Computed values

| crystal | symmetry | case | functional | remark | E_form [eV atom⁻¹] | expt. |
|---|---|---|---|---|---|---|
| orthorhombic Au4Br3Cl | Imm2, #44 | - | DFT-PBEsol | - | -0.15 | - |
| hexagonal NaSnN | P63mc, #186 | - | DFT-PBEsol | - | -0.18 | - |
| orthorhombic In3AlAsP2Sb | Ima2, #46 | - | DFT-r2SCAN | - | -0.36 | - |
| HfTiGeSi3 | C2 | - | RPBE | doubtful: it includes the strain energy of another functional's geometry | -0.41 | - |
| monoclinic Na4GeO3 | Cc, #9 | - | DFT-PBE | doubtful: it includes the strain energy of another functional's geometry | -1.42 | - |
| monoclinic Ti2Si2N4SO | Cm, #8 | - | SevenNet-0+D3(BJ) (machine-learned potential) | - | -1.50 | - |
| TiCo5In2N2 | I4/mmm | - | SevenNet-l3i5 (machine-learned potential) | - | -0.23 | - |
| Pt3Se5S | R3 | - | DFT (LDA) | doubtful: it includes the strain energy of another functional's geometry | -0.43 | - |
| monoclinic Pd3Pt3Si2Ge | Pm, #6 | - | DFT-PBEsol | - | -0.68 | - |
| orthorhombic NiPtAl14 | Cmmm, #65 | - | PET-OMat-S (machine-learned potential) | - | -0.17 | - |
| hexagonal SiAs2O7 | P63/m, #176 | - | SCAN | doubtful: it includes the strain energy of another functional's geometry | -1.75 | - |
| monoclinic AlPN2 | C2/m, #12 | nanosheet, 1-layer-thick film | rev-vdW-DF2 | - | -0.60 | - |
| CuPt-ordered Ga2AsSb | R3m | - | DFT-r2SCAN | doubtful: it includes the strain energy of another functional's geometry | -0.30 | - |
| rhombohedral In4AlAs5 | R3m, #160 | - | DFT-PBE | - | -0.27 | - |
| monoclinic Cd3HgSb4S8Cl4 | Pm, #6 | - | PET-OMat-S+D3(BJ) (machine-learned potential) | - | -0.69 | - |
| monoclinic Cu2SnS3 | - | - | DFT (LDA) | doubtful: it includes the strain energy of another functional's geometry | -0.45 | formation enthalpy -0.4557 eV/atom (powder, measured enthalpy of 2CuS + SnS reaction) |
| monoclinic SnPb5Ge6Si8 | Pm, #6 | - | PET-MAD-S 1.6 (machine-learned potential) | - | 0.27 | - |
| rhombohedral ZnGeCSe | R3m, #160 | - | DFT-PBE | - | 0.20 | - |
| monoclinic BeGeAsP | Pm, #6 | - | PET-OMat-S (machine-learned potential) | - | -0.17 | - |
| tetragonal RuRh2CoAl4 | P4mm, #99 | - | DFT-PBEsol | - | -0.87 | - |
| Mg8As4BrCl3 | R-3m | - | DFT-r2SCAN | doubtful: it includes the strain energy of another functional's geometry | -1.12 | - |
| WMo3N2 | Imm2 | - | DFT-PBEsol | - | -0.40 | - |
| monoclinic VMo3Te8 | Pm, #6 | - | r2SCAN+D3(BJ) | - | -0.30 | - |
| rhombohedral MoAsI | R3m, #160 | - | PBE+D3(BJ) | - | -0.09 | - |
| orthorhombic Si5CGe4 | Imm2, #44 | - | MACE-MPA-0 (machine-learned potential) | - | 0.18 | - |
| Sc4InN5 | R-3m | - | DFT-PBEsol | - | -1.62 | - |
| rock-salt ZrN | Fm-3m | - | DFT-PBE | doubtful: it includes the strain energy of another functional's geometry | -1.75 | formation enthalpy -87 kcal/mol (298 K) |
| LaNi2P2 | I4/mmm | - | r2SCAN+rVV10 | doubtful: it includes the strain energy of another functional's geometry | -1.07 | - |
| tetragonal BaSrTi2O6 | I4mm, #107 | - | WC | - | -3.40 | - |
| rutile TiO2 | P42/mnm | - | DFT-PBEsol | - | -3.09 | formation enthalpy -943.9 kJ/mol (298 K, CODATA review of thermochemical data) |
| trigonal TiAlN2 | P3m1, #156 | - | DFT-PBEsol | - | -1.37 | - |
| TlInTe5 | I-4 | - | DFT-PBEsol | - | -0.11 | - |